Simulation summary

The (001) surface of Cd3O2Cl2 (space group P21/c) (6.0 Å film) was studied in PBEsol, where its ionization potential equals 6.6 eV.

V5Au (100) (space group Cmmm) (thickness t = 4.4 Å) was studied in HSE06, where its theoretical band gap equals 0.0 eV.

A neutral Y antisite on the Sc site (YSc) (site 1 of 4) in YSc4AlN6 (space group Pm) (24-atom supercell, referenced to the pure elements) was studied in rev-vdW-DF2 (remark: doubtful: it includes the strain energy of another functional's geometry), where its defect formation energy equals 1.3 eV.

A neutral Cl self-interstitial (Cl_i) in haydeeite (MgH6Cu3O6Cl2) (36-site supercell) was studied in r2SCAN, where its net spin moment of the cell equals 5 μB and its largest spin moment on one atom equals 0.594 μB.

MgLaIrGe2 (100) (space group I-4m2) (thickness t = 8.3 Å) was studied in rev-vdW-DF2, where its work function equals 3.5 eV.

Within TASK, Sb substituting for Te (site 2 of 2) in ZrTe2 (space group P63mc) (1 in 16) (remark: doubtful: the average over energy may be far from the value at the Fermi level itself, and can even change the other way) is found to have a density of states within about 0.4 eV of the Fermi level of 0.206 states/eV per atom.

Measurements on InGaZnO4 (R-3m) find a band gap of 3.27 eV (powder, optical gap). Within r2SCAN50, InGaZnO4 (space group R3m) is found to have a theoretical widest gap near the Fermi level of 6.441 eV and a theoretical gap between filled and empty levels of 6.441 eV.

Within SCAN+rVV10, Ga2Al5N7 (100) (space group C2/m) (thickness t = 9.1 Å) (remark: doubtful: the cells may differ in a second way, such as a distortion that only some of them made, so their differences needn't come from the stated change) is found to have an ionization potential of 5.1 eV.